Relaxed structures from a DFT study of interstitial Ar in C (Fd-3m); neutral

They can include metastable forms, forms that only their symmetry keeps from distorting, and reference structures, such as a clean host or a free molecule. Many lattices were held, and may come from another functional.

A supercell with the defect (1 Ar and 64 C atoms), relaxed in r2SCAN:
65
Lattice="0 0 7.1222 0 -7.1222 0 7.1222 0 0" pbc="T T T"
C 0.472 -6.675 0.444
C 4.003 -3.112 0.439
C 2.204 -1.358 0.44
C 5.789 -1.327 0.414
C 3.805 -6.728 0.496
C 2.194 -4.878 0.464
C 0.497 -3.051 0.463
C 6.014 -4.621 0.721
C 3.12 -2.221 1.333
C 6.681 -2.195 1.343
C 1.333 -0.448 1.338
C 4.883 -0.409 1.3
C 3.045 -5.797 1.386
C 6.761 -5.711 1.447
C 1.349 -3.981 1.361
C 4.901 -3.961 1.381
C 2.204 -6.672 2.248
C 5.789 -6.646 2.218
C 4.003 -4.902 2.23
C 2.243 -3.107 2.234
C 0.443 -1.328 2.219
C 4.014 -1.325 2.216
C 0.497 -4.879 2.291
C 5.78 -3.081 2.261
C 1.358 -5.787 3.116
C 4.891 -5.787 3.116
C 3.12 -4.008 3.121
C 6.681 -3.999 3.146
C 1.339 -2.225 3.116
C 4.901 -2.225 3.116
C 6.681 -0.452 3.086
C 3.12 -0.443 3.111
C 0.497 -6.694 3.942
C 4.003 -6.671 4.003
C 2.204 -4.902 3.984
C 5.789 -4.927 4.015
C 0.443 -3.123 4.013
C 4.014 -3.126 4.017
C 5.78 -1.37 3.972
C 2.243 -1.344 3.998
C 6.761 -5.862 4.785
C 3.045 -5.776 4.846
C 1.333 -4.003 4.894
C 4.883 -4.042 4.932
C 6.681 -2.256 4.889
C 3.12 -2.23 4.899
C 1.349 -0.47 4.871
C 4.901 -0.49 4.851
C 6.014 -6.953 5.511
C 3.805 -4.845 5.736
C 2.194 -6.695 5.769
C 0.472 -4.898 5.789
C 2.204 -3.093 5.792
C 5.789 -3.124 5.818
C 0.497 -1.4 5.77
C 4.003 -1.339 5.793
C 6.761 -0.557 6.602
C 1.337 -5.787 6.677
C 4.242 -5.786 6.677
Ar 5.701 -5.787 6.677
C 3.045 -3.956 6.667
C 1.358 -2.225 6.677
C 4.891 -2.225 6.677
C 3.045 -0.495 6.688
C 6.761 -3.894 6.753

A supercell with the defect (1 Ar and 216 C atoms), relaxed in r2SCAN:
217
Lattice="0 0 10.6834 0 -10.6834 0 10.6834 0 0" pbc="T T T"
C 0.488 -10.234 0.441
C 3.993 -10.242 0.448
C 7.558 -6.669 0.444
C 2.244 -4.875 0.449
C 5.783 -4.89 0.447
C 0.452 -3.117 0.441
C 4.001 -3.124 0.444
C 7.565 -3.115 0.442
C 5.736 -1.374 0.442
C 2.234 -1.345 0.441
C 9.353 -1.333 0.403
C 7.351 -10.29 0.498
C 2.239 -8.447 0.456
C 5.732 -8.442 0.461
C 3.997 -6.662 0.452
C 0.518 -6.599 0.474
C 9.351 -4.886 0.454
C 9.585 -8.174 0.729
C 3.116 -9.344 1.344
C 4.874 -7.556 1.347
C 3.122 -5.771 1.345
C 6.674 -5.781 1.34
C 1.341 -3.995 1.341
C 4.898 -4.002 1.338
C 8.457 -3.998 1.337
C 3.116 -2.229 1.337
C 6.668 -2.226 1.33
C 10.238 -2.215 1.324
C 4.872 -0.453 1.344
C 1.347 -0.445 1.336
C 8.44 -0.407 1.298
C 6.585 -9.357 1.394
C 1.375 -7.539 1.364
C 8.463 -7.512 1.391
C 10.253 -5.748 1.362
C 10.336 -9.265 1.454
C 2.234 -10.235 2.235
C 9.352 -10.197 2.223
C 3.997 -8.451 2.24
C 7.558 -8.459 2.233
C 2.245 -6.659 2.244
C 5.784 -6.672 2.231
C 0.452 -4.875 2.24
C 4.012 -4.889 2.231
C 7.568 -4.887 2.232
C 2.227 -3.111 2.226
C 5.788 -3.114 2.227
C 9.348 -3.105 2.221
C 0.444 -1.327 2.217
C 3.998 -1.339 2.229
C 7.565 -1.322 2.212
C 5.736 -10.235 2.264
C 0.518 -8.429 2.303
C 9.348 -6.623 2.28
C 4.874 -9.347 3.139
C 8.454 -9.336 3.121
C 3.122 -7.558 3.132
C 6.674 -7.563 3.122
C 1.341 -5.774 3.128
C 4.9 -5.781 3.122
C 8.46 -5.759 3.144
C 3.119 -4.001 3.119
C 6.677 -4.001 3.117
C 10.24 -3.993 3.122
C 1.335 -2.221 3.112
C 4.897 -2.225 3.115
C 8.456 -2.215 3.106
C 3.116 -0.446 3.119
C 6.668 -0.439 3.117
C 10.237 -0.434 3.105
C 1.371 -9.337 3.153
C 10.253 -7.541 3.154
C 0.452 -10.234 4.007
C 4.001 -10.237 4.014
C 7.565 -10.236 4.005
C 2.244 -8.454 4.027
C 5.783 -8.455 4.013
C 9.351 -8.448 4.016
C 0.452 -6.662 4.028
C 4.012 -6.672 4.014
C 7.568 -6.671 4.016
C 2.231 -4.891 4.011
C 5.79 -4.894 4.009
C 9.349 -4.883 4.02
C 0.447 -3.113 4.003
C 4.009 -3.115 4.005
C 7.568 -3.112 4.002
C 2.227 -1.336 4.001
C 5.788 -1.337 4.004
C 9.348 -1.331 3.995
C 3.124 -9.348 4.897
C 6.675 -9.348 4.897
C 10.24 -9.348 4.897
C 1.341 -7.562 4.907
C 4.898 -7.564 4.901
C 8.457 -7.565 4.905
C 3.119 -5.784 4.901
C 6.677 -5.785 4.902
C 10.24 -5.781 4.91
C 1.338 -4.006 4.897
C 4.898 -4.006 4.897
C 8.46 -4.006 4.897
C 3.119 -2.228 4.892
C 6.677 -2.227 4.892
C 10.24 -2.231 4.883
C 1.341 -0.45 4.886
C 4.898 -0.448 4.893
C 8.457 -0.447 4.888
C 2.244 -10.242 5.765
C 5.783 -10.241 5.78
C 9.351 -10.248 5.776
C 0.452 -8.462 5.786
C 4.001 -8.459 5.779
C 7.565 -8.461 5.788
C 2.227 -6.676 5.792
C 5.788 -6.675 5.789
C 9.348 -6.682 5.798
C 0.447 -4.9 5.79
C 4.009 -4.897 5.787
C 7.568 -4.901 5.791
C 2.231 -3.121 5.781
C 5.79 -3.119 5.784
C 9.349 -3.13 5.773
C 0.452 -1.35 5.765
C 4.012 -1.341 5.779
C 7.568 -1.342 5.777
C 1.371 -9.359 6.64
C 8.46 -2.254 6.649
C 10.254 -0.471 6.639
C 8.454 -9.359 6.673
C 4.874 -9.348 6.655
C 3.116 -7.566 6.674
C 6.668 -7.573 6.676
C 10.238 -7.579 6.688
C 1.335 -5.791 6.681
C 4.897 -5.787 6.678
C 8.456 -5.797 6.687
C 3.119 -4.011 6.675
C 6.677 -4.011 6.676
C 10.24 -4.02 6.672
C 1.341 -2.238 6.665
C 4.9 -2.231 6.672
C 3.122 -0.454 6.661
C 6.674 -0.449 6.671
C 0.518 -10.267 7.489
C 5.736 -8.461 7.529
C 2.245 -1.354 7.549
C 9.349 -1.39 7.513
C 3.997 -10.245 7.553
C 7.558 -10.238 7.56
C 2.234 -8.461 7.558
C 9.353 -8.499 7.57
C 0.444 -6.686 7.576
C 3.998 -6.674 7.564
C 7.565 -6.691 7.581
C 2.227 -4.902 7.566
C 5.788 -4.899 7.565
C 9.348 -4.908 7.572
C 0.452 -3.138 7.552
C 4.012 -3.124 7.562
C 7.568 -3.126 7.561
C 5.784 -1.34 7.562
C 10.336 -9.432 8.338
C 3.116 -9.351 8.449
C 6.586 -9.339 8.4
C 4.872 -7.559 8.45
C 10.254 -2.264 8.431
C 3.122 -2.242 8.449
C 1.375 -0.473 8.43
C 4.874 -0.457 8.446
C 8.464 -0.501 8.402
C 1.347 -7.567 8.458
C 8.44 -7.605 8.495
C 3.116 -5.783 8.456
C 6.668 -5.786 8.464
C 10.237 -5.797 8.469
C 1.341 -4.017 8.453
C 4.898 -4.01 8.455
C 8.457 -4.015 8.456
C 6.674 -2.232 8.453
C 9.585 -10.522 9.064
C 5.732 -10.254 9.332
C 2.239 -10.249 9.337
C 3.993 -8.454 9.345
C 7.351 -8.405 9.296
C 4.001 -4.889 9.349
C 2.244 -3.137 9.344
C 5.783 -3.123 9.345
C 9.351 -3.126 9.338
C 0.518 -1.414 9.319
C 3.997 -1.35 9.341
C 7.558 -1.343 9.349
C 0.488 -8.462 9.352
C 2.234 -6.668 9.351
C 9.352 -6.68 9.389
C 5.736 -6.639 9.351
C 0.452 -4.896 9.352
C 7.565 -4.898 9.351
C 1.365 -9.348 10.238
C 4.866 -9.348 10.238
C 7.792 -9.347 10.239
Ar 9.26 -9.348 10.238
C 3.116 -7.558 10.242
C 6.585 -7.509 10.23
C 1.371 -5.75 10.249
C 4.874 -5.764 10.239
C 8.454 -5.782 10.25
C 3.124 -4.006 10.238
C 6.675 -4.006 10.238
C 10.24 -4.006 10.238
C 1.371 -2.262 10.228
C 4.874 -2.248 10.238
C 8.454 -2.23 10.227
C 10.336 -0.565 10.154
C 3.116 -0.454 10.235
C 6.586 -0.502 10.247
C 10.335 -7.448 10.321

A supercell with the defect (1 Ar and 64 C atoms), relaxed in HSE06 with r2SCAN's correction to the forces for the k-mesh:
65
Lattice="0 0 7.0868 0 -7.0868 0 7.0868 0 0" pbc="T T T"
C 0.469 -6.644 0.441
C 3.985 -3.098 0.436
C 2.194 -1.352 0.438
C 5.762 -1.321 0.412
C 3.789 -6.699 0.496
C 2.186 -4.856 0.459
C 0.497 -3.038 0.46
C 5.983 -4.602 0.713
C 3.105 -2.209 1.327
C 6.647 -2.186 1.337
C 1.328 -0.446 1.333
C 4.859 -0.408 1.295
C 3.031 -5.767 1.38
C 6.728 -5.687 1.438
C 1.341 -3.961 1.354
C 4.874 -3.94 1.375
C 2.195 -6.64 2.237
C 5.762 -6.615 2.206
C 3.985 -4.879 2.217
C 2.234 -3.093 2.222
C 5.754 -3.068 2.247
C 0.443 -1.324 2.208
C 3.997 -1.32 2.204
C 0.497 -4.855 2.277
C 1.351 -5.758 3.101
C 4.867 -5.757 3.101
C 3.105 -3.988 3.106
C 6.647 -3.978 3.129
C 1.332 -2.214 3.101
C 4.876 -2.214 3.101
C 3.105 -0.44 3.097
C 6.647 -0.449 3.073
C 0.497 -6.663 3.922
C 3.985 -6.638 3.982
C 2.194 -4.877 3.963
C 5.762 -4.903 3.994
C 0.443 -3.107 3.992
C 3.997 -3.111 3.995
C 5.754 -1.363 3.952
C 2.234 -1.338 3.977
C 6.728 -5.827 4.764
C 3.031 -5.748 4.823
C 1.341 -0.467 4.848
C 4.874 -0.487 4.828
C 1.328 -3.982 4.869
C 4.859 -4.02 4.908
C 3.105 -2.218 4.875
C 6.647 -2.242 4.866
C 5.984 -6.915 5.487
C 2.186 -6.662 5.74
C 3.789 -4.819 5.703
C 0.497 -1.393 5.739
C 0.469 -4.874 5.758
C 2.195 -3.078 5.761
C 5.762 -3.109 5.787
C 3.985 -1.333 5.763
C 1.331 -5.757 6.645
C 4.223 -5.758 6.644
Ar 5.678 -5.758 6.643
C 3.031 -3.935 6.635
C 1.351 -2.214 6.644
C 4.867 -2.214 6.645
C 6.728 -0.551 6.575
C 6.728 -3.877 6.715
C 3.031 -0.493 6.654

A supercell with the defect (1 Ar and 64 C atoms), relaxed in PBEsol with r2SCAN's correction to the forces for the k-mesh:
65
Lattice="0 0 7.1099 0 -7.1099 0 7.1099 0 0" pbc="T T T"
C 0.47 -6.665 0.442
C 3.997 -3.108 0.437
C 2.201 -1.357 0.44
C 5.781 -1.325 0.413
C 3.802 -6.722 0.499
C 2.193 -4.871 0.461
C 0.499 -3.046 0.463
C 6.011 -4.608 0.725
C 3.115 -2.216 1.332
C 6.669 -2.192 1.341
C 1.331 -0.447 1.337
C 4.875 -0.408 1.299
C 3.041 -5.785 1.385
C 6.75 -5.704 1.445
C 1.346 -3.973 1.36
C 4.888 -3.954 1.379
C 2.201 -6.663 2.244
C 5.781 -6.636 2.212
C 3.997 -4.895 2.224
C 2.241 -3.103 2.23
C 0.444 -1.328 2.215
C 4.01 -1.324 2.211
C 0.499 -4.87 2.286
C 5.773 -3.077 2.255
C 1.356 -5.776 3.111
C 4.883 -5.776 3.111
C 3.115 -4 3.117
C 6.669 -3.991 3.141
C 1.337 -2.221 3.111
C 4.891 -2.221 3.111
C 6.669 -0.451 3.082
C 3.115 -0.442 3.106
C 0.499 -6.685 3.933
C 3.997 -6.66 3.995
C 2.201 -4.892 3.976
C 5.781 -4.919 4.007
C 0.444 -3.118 4.005
C 4.01 -3.121 4.009
C 5.773 -1.368 3.964
C 2.241 -1.343 3.99
C 3.041 -5.767 4.838
C 6.75 -5.848 4.778
C 4.888 -0.488 4.844
C 1.331 -3.995 4.886
C 4.875 -4.033 4.924
C 6.669 -2.25 4.882
C 3.115 -2.226 4.891
C 1.346 -0.469 4.863
C 6.011 -6.948 5.495
C 3.802 -4.833 5.721
C 2.193 -6.684 5.758
C 0.47 -4.891 5.778
C 2.201 -3.089 5.78
C 5.781 -3.12 5.806
C 0.499 -1.399 5.757
C 3.997 -1.337 5.782
C 6.75 -0.554 6.594
C 1.334 -5.776 6.666
C 4.232 -5.777 6.666
Ar 5.699 -5.777 6.665
C 3.041 -3.947 6.657
C 6.75 -3.888 6.739
C 1.356 -2.221 6.666
C 4.883 -2.221 6.666
C 3.041 -0.495 6.676
